| crystal | space group | system | functional | remark | result | lab value |
|---|---|---|---|---|---|---|
| orthorhombic ScHfLuTi5 | Amm2 | - | r2SCAN meta-GGA | - | calculated density 6.635 g cm⁻³; average nearest-neighbour interatomic distance 2.949 angstrom; unit cell dimension a 4.788 angstrom; b lattice parameter 6.222 angstrom; c lattice constant 10.71 angstrom; average of the 12 shortest interatomic distances from the Lu site 3.075 angstrom | - |
| trigonal magnesium orthosilicate (Mg2SiO4) | P-3m1 | -2.25% uniaxial strain along [1-100] | LAK | - | theoretical electronic band gap 5.9 eV | unstrained Mg2SiO4 (forsterite, Pnma): band gap 8.7 eV (300 K, normal-incidence specular reflectance) |
| rhombohedral RuCoSi4 | R-3m | at 5 GPa | DFT (PBEsol) | - | D(E) averaged from about 0.4 eV below to about 0.4 eV above E_F 0.387 states/eV per atom | - |
| orthorhombic CIN | Pmmn | - | r2SCAN-L | - | hole conductivity effective mass (directional harmonic mean) 1.184 m_e | - |
| NbP6O12 | R-3 | +2.4% biaxial strain in the (0001) plane | r2SCAN-L | - | D(E) averaged from about 0.4 eV below to about 0.4 eV above E_F 0.289 states/eV per atom | - |
| Ru3Co2NiAl2 | P4/mmm | - | DFT (PBEsol) | - | D(E) averaged from about 0.2 eV below to about 0.2 eV above E_F 0.889 states/eV per atom; spin polarization ratio near the Fermi energy -8.95 %; maximum atom-resolved spin moment 0.979 Bohr magnetons | - |
| MgCdHg2Se4 | Amm2 | - | MACE-MPA-0 (machine-learned potential) | - | mean atomic volume 30 Å³/atom | - |
| hexagonal TaSn3Se6Te2 | P-6m2 | - | PET-OMat-S (machine-learned potential) | doubtful: it includes the strain energy of another functional's geometry | heat of formation -0.2 eV/atom | - |
| Ni2Ge | P4/nmm | +2% biaxial strain in the (001) plane, other dimensions held | r2SCAN meta-GGA | - | D(E) averaged from about 0.2 eV below to about 0.2 eV above E_F 0.274 states/eV per atom; strain energy 10.51 meV atom⁻¹; mean biaxial stress (tension positive) 6.834 GPa | - |
| RhSnTe | P21/c | +3% biaxial strain in the (010) plane | HSE06 hybrid DFT | - | theoretical direct band gap 0.714 eV; strain energy 23.91 meV atom⁻¹; mean biaxial stress (tension positive) 5.639 GPa | - |
| orthorhombic Ni5PdSi3 | Amm2 | - | r2SCAN meta-GGA | - | mean atomic volume 11 Å³/atom | - |
| tetragonal Ti5MoSi2 | P-4m2 | - | PET-OMat-S (machine-learned potential) | - | bulk modulus B_0 141 GPa | - |
| SrAg3Al2 | P6/mmm | +3% uniaxial strain along [0001], other dimensions held | HLE17 | - | D(E) averaged from about 0.2 eV below to about 0.2 eV above E_F 0.490 states/eV per atom | - |
| hexagonal Na3Al3Ga2N6 | P-6 | - | r2SCAN meta-GGA | - | calculated density 3.649 g cm⁻³; average nearest-neighbour interatomic distance 1.936 angstrom; unit cell dimension a 6.805 angstrom; c lattice constant 4.236 angstrom; average of the 4 shortest interatomic distances from the Al site 2.052 angstrom | - |
| Sr2Au4AgSn3 | P-4m2 | - | PET-OMat-S (machine-learned potential) | - | heat of formation -0.5 eV/atom | - |
| tetragonal Ba4Bi2Se | I4/mmm | - | vdW-DF-cx | - | mean atomic volume 46 Å³/atom | - |
| orthorhombic LaAuO3 | Ama2 | on the lattice of LaCuO3 | DFT (PBEsol) | - | theoretical direct band gap 2.013 eV | - |
| trigonal SrRu2O6 | P-31m | - | MACE-MPA-0 (machine-learned potential) | - | heat of formation -1.6 eV/atom | - |
| tetragonal NaAg3HfS4 | P-42m | - | DFT-LDA | - | theoretical electronic band gap 1.0 eV | - |
| tetragonal ordered Cd0.5Zn0.5S | P-4m2 | +1.6% biaxial strain in the (110) plane | PET-OMat-S (machine-learned potential) | - | mean atomic volume 23 Å³/atom | - |
| triclinic Na2Ba2UO2S4 | P-1 | +3% biaxial strain in the (001) plane | r2SCAN meta-GGA | - | unit cell dimension a 6.580 angstrom; b lattice parameter 6.943 angstrom; c lattice constant 6.669 angstrom; calculated density 4.480 g cm⁻³; average nearest-neighbour interatomic distance 2.452 angstrom; d_min(Na–first shell) 2.497 angstrom | - |
| orthorhombic TbOF | Cmme | on the lattice of ErOF | DFT (PBEsol) | - | total magnetic moment per atom 0.0 Bohr magnetons per atom | - |
| monoclinic LiSc2NbO6 | P2_1/c | - | HSE06 hybrid DFT | - | calculated density 4.302 g cm⁻³; average nearest-neighbour interatomic distance 1.977 angstrom; unit cell dimension a 5.052 angstrom; b lattice parameter 5.252 angstrom; c lattice constant 9.551 angstrom; lattice angle β of the conventional cell 119.5 degrees | - |
| lonsdaleite (carbon) | - | - | SCC-DFTB (tight binding) | - | mean atomic volume 6 Å³/atom | volume 5.66 Å³/atom (diffraction) |